According to GGA-PBE, Ag2 Ga2 Sr1 Zr1 [Imm2] has a wavenumber of the lowest-lying optical phonon at the Brillouin zone centre (negative if imaginary) of 53.14 cm^-1.

At the RPBE level, rutile germania(1 0 0) (slab thickness = 4.5 Å) shows a conduction band minimum below the vacuum level of 6.06 eV.

At the GGA-PBE level, Nb1 O8 Ti1 W2 [Pmmm] shows a V/N of 11.3 Å³ per atom.

According to HSE06@PBE, a sheet of SnGeSSe3 [Cm] (1 layer) has a computed direct band gap of 1.048 eV.

According to GGA-PBE, the (010) surface of MnFeCo2 [Immm] (4.1 Å film) (remark: doubtful) has a DOS near E_F (about ±0.2 eV) of 0.953 states/eV per atom.

According to GGA-PBEsol, Al4 Ti1 W1(0 1 0) [Amm2] (slab thickness = 5.7 Å) has a DOS near E_F (about ±0.2 eV) of 0.820 states/eV per atom.

According to GGA-PBE, a (010) thin film of Al2 Ga1 N3 (≈14-Å-thick layer, film plane {110} in the underlying cubic frame, outermost Al exchanged for Sc) has a conduction band minimum below the vacuum level of 1.95 eV.

According to GGA-PBEsol, a neutral Sn vacancy in SnSi3 [P3m1] (36-atom cell, Si-rich) (remark: doubtful) has an E_form of 2.41 eV.

At the GGA-PBEsol level, the (101̄0) face of GaN (gallium nitride) (slab thickness = 5.5 Å) shows an E_vac − E_VBM of 5.81 eV. Experiment gives GaN (P63mc) an ionisation energy of 7.5 eV (p-type; sum of electron affinity and band gap).

According to GGA-PBEsol, TaNb5N10 [Cm] has an enthalpy of mixing ΔH_mix from the Cmcm end members Ta₃N₅ and Nb₃N₅ of 1.083 meV/atom and a harmonic mean of the directional hole effective masses of 0.545 m_e.

At the r²SCAN+rVV10 level, a neutral tellurium-site vacancy (V_Te) in a sheet of InTe (indium monotelluride) (36-atom host supercell) shows an E_vac − E_VBM of 5.48 eV.

At the rev-vdW-DF2 level, a neutral selenium-site vacancy (V_Se) in Pt1 S2 Se2 Sn1 [P2/m] (24-atom host supercell) shows a computed electronic gap between occupied and empty levels of 0.123 eV.

At the LDA level, Co2 Ru1 [C2/m] shows a net spin moment of 0.82 Bohr magnetons per atom.

According to GGA-PBEsol, a neutral arsenic-site vacancy (V_As) in EuFe₂As₂ (europium iron arsenide) [I4/mmm] (25-atom host supercell) (remark: doubtful) has a mean outward relaxation of the nearest neighbours around the defect of -0.246 angstrom and a maximum displacement of a host atom from its unrelaxed position of 0.252 angstrom.

At the GGA-PBEsol level, Pb2CGe [R3m] (remark: doubtful: it includes the strain energy of another functional's geometry) shows a formation energy of 1.04 eV/atom.

According to PET-OMat-S+D3(BJ) (machine-learned potential), a neutral molybdenum-site vacancy (V_Mo) (next to 4 S and 2 Se) in ordered MoS₀.₅Se₁.₅ [Imm2] (24-atom supercell, elemental reference states) has an E_form of 5.94 eV.

According to HSE, the (1 1 0) face of CuAlTe₂ (copper aluminum ditelluride) [I4̄2d] (slab thickness = 10.8 Å) has a computed electronic band gap of 1.70 eV. In the lab, bulk CuAlTe2 (chalcopyrite, I-42d) shows a band gap of 2.06 eV (300 K).

At the PET-OMat-S (machine-learned potential) level, neutral argon in an interstitial position (Arᵢ) in ordered ZnSe₀.₅Te₀.₂₅S₀.₂₅ [I4̄2m] (32-atom supercell, elemental reference states) shows an E_form of 3.91 eV.

At the PET-OMAD-S (machine-learned potential) level, C2 Si1 Zr1(112̄0) [P6₃mc] (slab thickness = 5.0 Å) shows a surface energy σ of 1.59 J/m2.

According to GGA-PBE, Au4 Cu1(0 0 1) [C2/m] (slab thickness = 5.8 Å) has an average distance from each atom to its closest neighbor of 2.663 angstrom, a separation of the film's two opposite outermost atomic planes of 3.599 angstrom and a minimum atomic pair distance r_min of 2.660 angstrom.

According to GGA-PBE, neutral zirconium on the hafnium site (Zr_Hf) (site 1 of 2) in ordered Hf₀.₇₅Zr₀.₂₅O₂ [Pmm2] (24-atom host supercell) has a mean outward relaxation of the nearest neighbours around the defect of 0.015 angstrom and a maximum displacement of a host atom from its unrelaxed position of 0.016 angstrom.

At the GGA-PBE level, rocksalt niobium monocarbide(1 1 0) [Fm3̄m] (slab thickness = 6.3 Å) shows a WF of 3.93 eV. When NbC (Fm-3m) is measured, the work function is 3.8 eV.

At the GGA-PBE level, rhombohedral germanium selenide(112̄0) (slab thickness = 15.7 Å) shows an E_vac − E_VBM of 4.63 eV. In experiments on GeSe (orthorhombic (GeS-type, Pnma)), the ionisation energy is 5.47 eV (photoemission).

According to GGA-PBE, gallium substituting for silicon (Ga_Si) (site 3 of 5) in ordered WGe₀.₂₅Si₁.₇₅ [Amm2] (1 of 14 replaced) has a DOS near E_F (about ±0.4 eV) of 0.199 states/eV per atom.